{"compound": "chalcopyrite ZnSnN2", "space_group": "I-42d", "system": "(211) surface", "method": "r2SCAN", "remark": "may be polar", "E_surf [J/m2]": 1.86}
{"compound": "Pb₃O₄H₂", "space_group": "R3c, rhombohedral", "method": "HSE06", "computed smallest direct gap [eV]": 3.07}
{"compound": "GaSrPO", "space_group": "R3m, rhombohedral", "method": "r²SCAN+rVV10", "net magnetic moment μ [Bohr magnetons per atom]": 0.00}
{"compound": "TaRuBa₂O₆(210) surface", "space_group": "Fm-3m, cubic", "method": "r2SCAN", "electron work function [eV]": 2.84}
{"compound": "PtSeI", "space_group": "Pmmn", "method": "rev-vdW-DF2", "formation energy from the elements [eV per atom]": -0.23}
{"compound": "BePb₂Si₂O₇", "space_group": "P4₂/mnm, tetragonal", "method": "r2SCAN", "formation energy from the elements [eV per atom]": -2.43}
{"compound": "Pb₂Ta₂Sc₃B₈", "space_group": "Immm, orthorhombic", "method": "r2SCAN", "volume [Å³/atom]": 13.0}
{"compound": "Nb₃NaO₈", "space_group": "P2₁/m, monoclinic", "method": "r²SCANh", "computed smallest direct gap [eV]": 4.02, "computed energy gap including spin-orbit interaction [eV]": 3.65, "density [g cm⁻³]": 3.94, "energy relative to competing phases [meV per atom]": 64}
{"compound": "SnCdRh", "space_group": "Fddd, orthorhombic", "method": "r2SCAN", "density [g cm⁻³]": 9.39, "energy relative to competing phases [meV per atom]": 12, "cohesive energy [eV per atom]": 3.58, "density of states at the Fermi level [per eV per atom]": 0.34}
{"compound": "TcW₇AgBa₂₃O₄₈", "space_group": "I4mm, tetragonal", "method": "r²SCANh", "computed VBM–CBM gap [eV]": 1.41}
{"compound": "SnCuCsS₃", "space_group": "I-4m2, tetragonal", "method": "r²SCAN+rVV10", "density [g cm⁻³]": 4.46, "energy relative to competing phases [meV per atom]": 25, "cohesive energy [eV per atom]": 3.70}
{"compound": "XeF₈Te(10-10) surface", "space_group": "R-3, rhombohedral", "method": "r²SCAN+rVV10", "remark": "perhaps lowered by a distortion", "E_surf [J/m2]": 0.07}
{"compound": "FeRu2Al3", "space_group": "Cmmm", "system": "no spin", "method": "r2SCAN", "density [g cm⁻³]": 7.36, "cohesive energy [eV per atom]": 5.16, "density of states at the Fermi level [per eV per atom]": 1.045}
{"compound": "AcCl₃(10-10) surface", "space_group": "P6₃/m, hexagonal", "method": "r²SCAN+rVV10", "VBM depth below vacuum [eV]": 7.97}
{"compound": "TaCrO₄", "space_group": "I4₁md, tetragonal", "method": "r²SCAN+rVV10", "density [g cm⁻³]": 7.62, "energy relative to competing phases [meV per atom]": -18, "cohesive energy [eV per atom]": 6.80}
{"compound": "ThHfO4", "space_group": "I41/a", "system": "(112) surface", "method": "r2SCAN", "E_surf [J/m2]": 1.13}
{"compound": "Zn₂Co₁₃GeN₃", "space_group": "C2/m, monoclinic", "method": "r2SCAN", "formation energy from the elements [eV per atom]": 0.04}
{"compound": "Ga₂Cu₆Sc₂Ba₃O₅", "space_group": "Pmm2, orthorhombic", "method": "r2SCAN", "density [g cm⁻³]": 6.19, "energy relative to competing phases [meV per atom]": 45, "cohesive energy [eV per atom]": 4.95, "density of states at the Fermi level [per eV per atom]": 0.28}
{"compound": "AuCu₂O₄(110) surface", "space_group": "C2/c, monoclinic", "method": "r²SCAN+U+rVV10", "remark": "may be polar", "E_surf [J/m2]": 1.33}
{"compound": "PdNa₂S", "space_group": "Cmcm, orthorhombic", "method": "HSE06", "net magnetic moment μ [Bohr magnetons per atom]": 0.00}
{"compound": "TiScSb", "space_group": "Pnma, orthorhombic", "method": "r²SCAN+rVV10", "density [g cm⁻³]": 5.67, "energy relative to competing phases [meV per atom]": 32, "cohesive energy [eV per atom]": 4.78, "density of states at the Fermi level [per eV per atom]": 0.17}
{"compound": "NbNiF₈", "space_group": "P-1, triclinic", "method": "r²SCAN+rVV10", "bulk modulus B [GPa]": 27}
{"compound": "GaCrS3", "space_group": "P31c", "method": "r²SCAN+rVV10", "formation energy from the elements [eV per atom]": -0.92}
{"compound": "BaH2S4", "space_group": "P21", "method": "rev-vdW-DF2", "computed smallest direct gap [eV]": 1.64}
{"compound": "Tl2WO6", "space_group": "P321", "system": "element: O", "method": "r²SCAN+U", "surface oxygen vacancy formation energy [eV]": -0.45}
{"compound": "Cs2CuSbSe4", "space_group": "I-4", "system": "(001) surface", "method": "r2SCAN", "E_surf [J/m2]": 0.26}
{"compound": "Ir₂CoTc₅", "space_group": "Amm2, orthorhombic", "method": "r2SCAN", "shear modulus of elasticity [GPa]": 185, "elastic modulus [GPa]": 465}
{"compound": "Rb₂VP₂O₈", "space_group": "P-1, triclinic", "method": "r²SCAN+U", "volume [Å³/atom]": 15.6, "experiment": "Rb2VP2O8 (P212121): volume = 16.04 Å³/atom (diffraction)"}
{"compound": "chalcopyrite In₀.₅Al₀.₅As", "space_group": "I-42d, tetragonal", "method": "r²SCAN with spin-orbit coupling", "linear-in-k spin-splitting parameter of the conduction band edge from r²SCAN [eV Å]": 0.02, "relative weight of the Rashba component in the r2SCAN conduction-band-edge spin texture [%]": 0.00, "ΔE_valley (VBM, r2SCAN) [meV]": 0.000}
{"compound": "IrCu", "space_group": "R-3m", "method": "r2SCAN", "density [g cm⁻³]": 16.21, "energy relative to competing phases [meV per atom]": 84, "cohesive energy [eV per atom]": 5.41, "density of states at the Fermi level [per eV per atom]": 0.98}
{"compound": "GeSi8", "space_group": "P21", "method": "r²SCAN+rVV10", "net magnetic moment μ [Bohr magnetons per atom]": 0.00}
{"compound": "Re₄CN", "space_group": "P-6m2, hexagonal", "method": "r2SCAN", "density [g cm⁻³]": 18.60, "energy relative to competing phases [meV per atom]": 15, "cohesive energy [eV per atom]": 7.17, "density of states at the Fermi level [per eV per atom]": 0.27}